DFT results

According to MACE-MPA-0 (machine-learned potential), LiGeTaO5 (space group C2/c) has an average volume per atom of 13.0 Å³ per atom. Experiment gives it a volume of 12.59 Å³/atom (diffraction).
At the LDA level, Pt4TeSSe6 (space group Pm) shows an average volume per atom of 20.2 Å³ per atom.
At the PBE+D3(BJ) level, SeS$_{2}$ (space group C2, no. 5) (remark: doubtful) shows an average volume per atom of 23.7 Å³ per atom.
At the GGA-PBE level, Li$_{2}$Pt$_{3}$SN$_{8}$ (space group R$\bar{3}$m, no. 166) shows an average volume per atom of 11.1 Å³ per atom.
According to GGA-PBEsol, TiHf$_{2}$NbO$_{8}$ (space group Pmmm, no. 47) has an average volume per atom of 11.8 Å³ per atom.
At the LDA level, Sr$_{6}$PbSnO$_{2}$ (space group P4/mmm, no. 123) shows an average volume per atom of 25.7 Å³ per atom.
According to PET-OMAD-S (machine-learned potential), TlSe (space group I4/mcm, no. 140) has an average volume per atom of 27.5 Å³ per atom. When it is measured, the volume is 28.02 Å³/atom (diffraction).
According to r2SCAN+D3(BJ), WSeTe (space group Pm) has an average volume per atom of 23.2 Å³ per atom.
At the MACE-MPA-0 (machine-learned potential) level, ordered Mg$_{0.75}$Cd$_{0.25}$ (space group Pm$\bar{3}$m, no. 221) shows an average volume per atom of 22.1 Å³ per atom.
At the GGA-PBEsol level, InAlAsN (space group P3m1, no. 156) shows an average volume per atom of 18.1 Å³ per atom.
According to SevenNet-0 (machine-learned potential), chalcopyrite-type ZnSiP$_{2}$ has an average volume per atom of 19.3 Å³ per atom.
At the GGA-PBE level, La4P3N (space group Pm-3m) shows an average volume per atom of 25.7 Å³ per atom.
At the GGA-PBEsol level, nordenskiöldine (CaB$_{2}$SnO$_{6}$) shows an average volume per atom of 11.0 Å³ per atom. Experiment gives it a volume of 10.96 Å³/atom (diffraction).
At the GGA-PBEsol level, L12 AuCu$_{3}$ (space group Pm$\bar{3}$m, no. 221) shows an average volume per atom of 13.0 Å³ per atom. Experiment gives AuCu3 (Pm-3m) a volume of 13.08 Å³/atom (diffraction).
At the LDA level, Sc (space group Fm-3m) shows an average volume per atom of 22.5 Å³ per atom. Experiment gives it a volume of 23.41 Å³/atom (diffraction).
According to GGA-PBE, ordered Ge$_{0.5}$Sn$_{1.5}$SiN$_{4}$ (space group Pm, no. 6) has an average volume per atom of 14.3 Å³ per atom.